Calculated properties

## hexagonal zirconium dichloride (P63/mmc)
r2SCAN+rVV10 results
ΔHf: -2.04 eV atom⁻¹
expt.: ZrCl2 (phase not stated): formation enthalpy -502 kJ/mol (298.15 K)

## tetragonal Cs2PdS8 (I41/acd)
r2SCAN+rVV10 results
ΔHf: -0.56 eV atom⁻¹

## hexagonal ZnHf4N3 (P63/mmc)
PBEsol results
ΔHf: -1.46 eV atom⁻¹

## K2ZnBr3Cl (P21/m)
r2SCAN+rVV10 results
ΔHf: -1.69 eV atom⁻¹

## orthorhombic K2PdAs2 (Cmcm)
r2SCAN+rVV10 results
ΔHf: -0.61 eV atom⁻¹

## gallium phosphide
r²SCAN results
ΔHf: -0.53 eV atom⁻¹
expt.: formation enthalpy -102 kJ/mol (cubic)

## orthorhombic PrSc15Mo8O48 (Fmm2)
r2SCANh results
ΔHf: -3.04 eV atom⁻¹

## rhombohedral Pd3Te8 (R-3)
r2SCAN+rVV10 results
ΔHf: -0.25 eV atom⁻¹

## monoclinic Ba8TaNb15O48 (Cm)
r2SCANh results
ΔHf: -3.12 eV atom⁻¹

## tetragonal Tm2Cu2Pb (P4/mbm)
r²SCAN results
ΔHf: -0.43 eV atom⁻¹

## triclinic Ca2La2MgTi3O12 (P1)
HSE06 results
ΔHf: -3.32 eV atom⁻¹

## cubic cadmium arsenide (Ia-3)
r2SCAN+rVV10 results
ΔHf: -0.14 eV atom⁻¹
expt.: Cd3As2 (tetragonal, I41/acd): formation enthalpy -41.84 kJ/mol, or -0.08673 eV/atom (298 K)

## triclinic SrLaTa2O3N3 (P1)
r²SCAN results
ΔHf: -2.42 eV atom⁻¹

## Hg2TeSe (R3m)
r2SCAN+rVV10 results
ΔHf: -0.18 eV atom⁻¹

## rhombohedral zirconium monoboride (R-3m)
r2SCAN+rVV10 results
ΔHf: -0.77 eV atom⁻¹

## orthorhombic silver thioarsenate (Pmn21)
r2SCAN+rVV10 results
ΔHf: -0.14 eV atom⁻¹

## Sc3Ge (P42/n)
r2SCAN+rVV10 results
ΔHf: -0.58 eV atom⁻¹

## tetragonal MgCdBr4 (I-4)
HSE06 results
ΔHf: -1.29 eV atom⁻¹

## Sr2N (R-3m)
rev-vdW-DF2 results
ΔHf: -0.68 eV atom⁻¹

## triclinic Sb8Se3S9 (P-1)
r2SCAN+rVV10 results
ΔHf: -0.31 eV atom⁻¹

## monoclinic Ac3SnSe2 (C2/c)
r2SCAN+rVV10 results
ΔHf: -1.79 eV atom⁻¹

## ScInS3 (P21/m)
r2SCAN+rVV10 results
ΔHf: -1.41 eV atom⁻¹

## orthorhombic Fe2Ni5Ga (Fmmm)
r²SCAN results
ΔHf: -0.17 eV atom⁻¹

## La6HfO12 (R-3)
r²SCAN results
ΔHf: -3.46 eV atom⁻¹

## monoclinic Hg2I3Br (Cm)
r2SCAN+rVV10 results
ΔHf: -0.38 eV atom⁻¹

## tetragonal Zn2SiTe4 (I-42m)
HSE06 results
ΔHf: -0.39 eV atom⁻¹

## orthorhombic PdGa (Pnma), spin-paired calculation
r²SCAN results
ΔHf: -0.56 eV atom⁻¹
expt.: PdGa (P213): formation enthalpy -143 kJ/mol (give or take 0.024, by high-temperature direct synthesis calorimetry)

## orthorhombic SmRhIn2 (Cmcm)
r²SCAN results
ΔHf: -0.73 eV atom⁻¹

## cubic ZrRh2Cd (Fm-3m)
r²SCAN results
ΔHf: -0.70 eV atom⁻¹

## triclinic Ba16Sn7SiS32 (P1)
r2SCAN+rVV10 results
ΔHf: -1.73 eV atom⁻¹

## monoclinic Hf5N2 (C2/c)
r²SCAN results
ΔHf: -1.16 eV atom⁻¹

## orthorhombic scandium vanadate (Cmcm)
r²SCAN results
ΔHf: -3.12 eV atom⁻¹